First-principles data

When Sc4Rh4TeS3 (No. 215) is calculated with PET-OMat-S (machine-learned potential), the mean atomic volume is 18 Å3/atom. When SnPtS2Se2 (C2/m) (+1.6% uniaxial strain along [001]) is calculated with r2SCAN+D3(BJ), the mean atomic volume is 23 Å3/atom. We ran PET-OMat-S (machine-learned potential) on Cs2NaTaTe4 (I-42m) and found that its mean atomic volume is 44 Å3/atom. We ran MACE-MPA-0 (machine-learned potential) on HfTiAl6 (P4/mmm) and found that its mean atomic volume is 16 Å3/atom. When IrPt2Sn (No. 123) is calculated with DFT-PBEsol, the mean atomic volume is 16 Å3/atom. We ran DFT (LDA) on MgTe (No. 129) (remark: doubtful: it relaxed to a cell whose proportions differ from the given one's by over 8%) and found that its mean atomic volume is 28 Å3/atom. As measured, MgTe (P63mc) has a volume of 33.00 Å³/atom (diffraction). When LaCuAlSi2 (I-4m2) is calculated with DFT (r2SCAN), the mean atomic volume is 18 Å3/atom. When WPdNi2Ge2 (No. 99) is calculated with DFT-PBEsol, the mean atomic volume is 13 Å3/atom. We ran MACE-MPA-0+D3(BJ) (machine-learned potential) on SrCa2O3 (No. 164) (at a pressure of 3 GPa) and found that its mean atomic volume is 14 Å3/atom. We ran DFT-PBEsol on MgCd2Zn2O5 (No. 160) ((10-10) in-plane biaxial strain of -1%) and found that its mean atomic volume is 13 Å3/atom. We ran DFT (r2SCAN) on LaMgNi2Ga2 (No. 164) (at a pressure of 9 GPa) and found that its mean atomic volume is 17 Å3/atom. We ran DFT-PBEsol on Pb2Mg2SeSTe2 (No. 6) and found that its mean atomic volume is 26 Å3/atom. We ran DFT-PBEsol on LaAgSi (I41md) (+2.4% biaxial strain in the (001) plane) and found that its mean atomic volume is 24 Å3/atom. When AlNbO4 (No. 30) is calculated with DFT (LDA), the mean atomic volume is 10 Å3/atom. We ran MEAM (force field) on fluorite-type PtAl2 (Fm-3m) (-1.2% uniaxial strain along [001]) and found that its mean atomic volume is 18 Å3/atom. Experiment gives unstrained PtAl2 (Fm-3m) a volume of 17.20 Å³/atom (diffraction). We ran DFT-PBEsol on Li2SiO3 (No. 36) and found that its mean atomic volume is 10 Å3/atom. Experimentally, Li2SiO3 (Cmc21) has a volume of 9.83 Å³/atom (298 K, diffraction). We ran PET-OMAD-S (machine-learned potential) on CaHgBr2 (No. 166) and found that its mean atomic volume is 40 Å3/atom. We ran DFT (r2SCAN) on SrFePtP2 (No. 119) and found that its mean atomic volume is 18 Å3/atom. We ran BEEF-vdW on AlB2-type MgB2 (No. 191) and found that its mean atomic volume is 10 Å3/atom. Measurements on MgB2 (P6/mmm) find a volume of 9.68 Å³/atom (diffraction). We ran DFT (r2SCAN) on MgRhAl (No. 189) and found that its mean atomic volume is 16 Å3/atom. When NaCuGa2O4 (No. 187) is calculated with PBEsol+U, the mean atomic volume is 12 Å3/atom. When MgHfAuZn (F-43m) is calculated with PBEsol+SOC, the mean atomic volume is 17 Å3/atom. When VGeSb (No. 107) is calculated with SCAN, the mean atomic volume is 17 Å3/atom. When ScCu2GaO4 (No. 164) ((0001) in-plane biaxial strain of +1.5%) is calculated with DFT-PBEsol, the mean atomic volume is 12 Å3/atom. When Zr2W3Al (No. 166) is calculated with DFT-PBEsol, the mean atomic volume is 18 Å3/atom. We ran SevenNet-l3i5 (machine-learned potential) on MgIrP (P-6m2) and found that its mean atomic volume is 17 Å3/atom. When AlBN2 (P-4m2) (at 7.5 GPa) is calculated with DFT-PBEsol, the mean atomic volume is 8 Å3/atom. We ran HISS on LaNiPdAs2 (No. 119) ((110) in-plane biaxial strain of +1.5%) and found that its mean atomic volume is 18 Å3/atom. When GaAlSe2 (No. 62) is calculated with DFT-PBEsol, the mean atomic volume is 23 Å3/atom. When ScInGa2N4 (No. 10) is calculated with PET-MAD-S 1.6+D3(BJ) (machine-learned potential), the mean atomic volume is 11 Å3/atom. When Sr2CdI6 (P-31m) is calculated with r2SCAN+D3(BJ), the mean atomic volume is 43 Å3/atom. When BaZnO2 (No. 63) ((010) in-plane biaxial strain of +1%) is calculated with DFT (r2SCAN), the mean atomic volume is 16 Å3/atom. Experiment gives unstrained BaZnO2 (P3121) a volume of 16.84 Å³/atom (diffraction).